Simulation summary

We ran r²SCAN on RbLiTa2O6 (P4/mmm) and found that its calculated minimum direct band gap is 2.643 eV.

Measurements on Ga0.75Al0.25N (alloy, P63mc) find a band gap of 3.95 eV (film, 106 nm, 300 K, spectroscopic ellipsometry). We ran GGA-PBE on ordered Ga0.75Al0.25N (Amm2) (external pressure of 1.5 GPa) and found that its calculated minimum direct band gap is 2.305 eV.

We ran GGA-PBEsol on ordered GeS0.5Te0.5 (Pm) (ε_biax = +0.8% in the (001) plane) (remark: doubtful) and found that its calculated minimum direct band gap is 0.266 eV.

We ran HSE06@PBE on ordered Sn0.5Si0.5O2 (Cmmm) (ε_biax = -1% in the (001) plane) and found that its calculated minimum direct band gap is 4.216 eV.

When InGa3Al2N6 (Cm) (+2% strain along [010], no Poisson relaxation) is calculated with HSE06@PBE, the calculated minimum direct band gap is 2.953 eV.

Experimentally, WSSe (alloy, P63/mmc) has an optical gap of 1.77 eV (1 layer, micro-photoluminescence peak). When WSSe (P-3m1) (ε_biax = -2% in the (0001) plane) is calculated with HSE06@PBE, the calculated minimum direct band gap is 2.022 eV.

Experiment gives unstrained NaNbO3 (Pbcm) a smallest direct gap of 4.45 eV (295 K, spectroscopic ellipsometry). We ran GW (G0W0 from PBEsol) on sodium niobium oxide (R3m) (ε_biax = +0.8% in the (0001) plane) and found that its calculated minimum direct band gap is 4.982 eV.

When AlGa2P2As (Imm2) is calculated with DFT-LDA, the calculated minimum direct band gap is 1.747 eV.

When Sc2PbS4 (Pnma) is calculated with GGA-PBE, the calculated minimum direct band gap is 1.671 eV.

We ran HSE06@PBE on Mg2Cd2P2BrCl (C2) (+1.5% strain along [010], no Poisson relaxation) and found that its calculated minimum direct band gap is 2.672 eV.

When ZnWO4 (P2/c) (+1.5% shear strain between [100] and [010]) is calculated with HSE06@PBE, the calculated minimum direct band gap is 4.681 eV.

When ZrCoBi (F-43m) (ε_biax = +4.5% in the (110) plane) is calculated with r²SCAN, the calculated minimum direct band gap is 1.359 eV.